Sr4In2Ga [R-3m] by PET-MAD-S 1.6 (machine-learned potential) -> volume 36.7 Å³ per atom
ZnSnAsSb [Cc, #9] by PET-OMAD-S (machine-learned potential) -> volume 27.8 Å³ per atom
AuAgSb [F-43m, #216] by r²SCAN -> volume 22.7 Å³ per atom
CoAl5 [P-3m1, #164] by PET-OMat-S (machine-learned potential) -> volume 15.0 Å³ per atom
CaCu8As4 [I4/m, #87] by r²SCAN -> volume 15.5 Å³ per atom
Hf2Ti4PdSb [Pm] by HISS -> volume 18.1 Å³ per atom
Ca3Cu7Mg2 [R-3m, #166] by PBEsol -> volume 17.2 Å³ per atom
K2PdTe2 [Immm] by PET-OMat-S (machine-learned potential) -> volume 33.5 Å³ per atom
OsFeP2 [Pmc21] by MS-B86bl -> volume 12.3 Å³ per atom
Cu2ZrS3 [P21/m, #11] by HSE06+D3 -> volume 19.3 Å³ per atom
SnGeO3 [R-3, #148] by rev-vdW-DF2 -> volume 15.7 Å³ per atom
ScNbO4 [C2/c, #15] by r²SCAN+D3(BJ)-ATM -> volume 10.9 Å³ per atom
Pt2Sn3 [R-3c] by PET-OMat-S (machine-learned potential) -> volume 23.8 Å³ per atom; vs observed: Pt2Sn3 (P63/mmc): volume = 21.08 Å³/atom (diffraction)
UB2O6 [C2/c, #15] by r²SCAN+D4 -> volume 12.6 Å³ per atom; vs observed: volume = 12.85 Å³/atom (diffraction)
TaNb5Al7 [R3m, #160] by PBEsol -> volume 16.0 Å³ per atom
La2Ni3 [Cmce, #64] by PBEsol -> volume 18.3 Å³ per atom; vs observed: volume = 19.68 Å³/atom (diffraction)
AgZnCdGaTe4 [Pm, #6] by PET-MAD-S 1.6 (machine-learned potential) -> volume 31.5 Å³ per atom
VCrMoMn3 [I4/mmm, #139] by PBEsol -> volume 11.7 Å³ per atom
Ti2Ni3Cu3 [R32, #155] by MACE-MPA-0 (machine-learned potential) -> volume 12.6 Å³ per atom
MgPt2Ga [Fmmm, #69] by rev-vdW-DF2 -> volume 15.1 Å³ per atom
Ba2Rh [P-3m1, #164] by r²SCAN -> volume 43.7 Å³ per atom
Zr4PdPt3Ge4 [Pm, #6] by PBEsol -> volume 16.8 Å³ per atom
MnRhCoSi [F-43m, #216] by MACE-MPA-0 (machine-learned potential) -> volume 12.4 Å³ per atom
Yb2O2Se [P-3m1, #164] by PBEsol -> volume 15.9 Å³ per atom; vs observed: volume = 16.41 Å³/atom (diffraction)
W2Mo3S9Se [Cm] by r²SCAN+D3(BJ) -> volume 18.2 Å³ per atom
NbV3Se8 [Imm2] by rVV10 -> volume 21.6 Å³ per atom
AuCuSn3 [P-1, #2] by PBEsol -> volume 21.1 Å³ per atom
Sc3Zr [P-6m2, #187] by r²SCAN -> volume 24.5 Å³ per atom
Sr2SeBr2 [R-3m, #166] by vdW-DF-C09 -> volume 33.2 Å³ per atom
BaSr3Ca4Sn4 [Pm] by HSE06 -> volume 36.1 Å³ per atom
Y2CrFe3Co2C2 [Fmmm, #69] by HSE06 (remark: doubtful: the cell isn't fully relaxed) -> volume 13.7 Å³ per atom
NiAs-type MgSe by HSE06 -> volume 20.5 Å³ per atom